Simulation summary

HSE06 hybrid DFT predicts that Mg$_2$VN$_3$ [Cmc2$_1$] has a cell volume per atom of 11.9 Å³ per atom. r2SCAN meta-GGA gives KNa$_2$ [P6$_3$/mmc] a cell volume per atom of 49.4 Å³ per atom. In experiments on it, the volume is 49.76 Å³/atom (diffraction). r2SCAN meta-GGA predicts that Tl$_2$VF$_4$ [I4/mmm] has a cell volume per atom of 17.1 Å³ per atom. optB86b-vdW predicts that Ca$_2$Ga [C2/m] has a cell volume per atom of 31.7 Å³ per atom. r2SCAN meta-GGA predicts that Ca$_2$Ti$_3$O$_8$ [C2/m] has a cell volume per atom of 12.3 Å³ per atom. r2SCAN+rVV10 predicts that InSb3Te6 [P21/m] has a cell volume per atom of 34.1 Å³ per atom. r2SCAN meta-GGA predicts that RhCu$_8$ [I4/mmm] has a cell volume per atom of 11.8 Å³ per atom. r2SCAN+rVV10 gives HfTe [P4/nmm] a cell volume per atom of 24.7 Å³ per atom.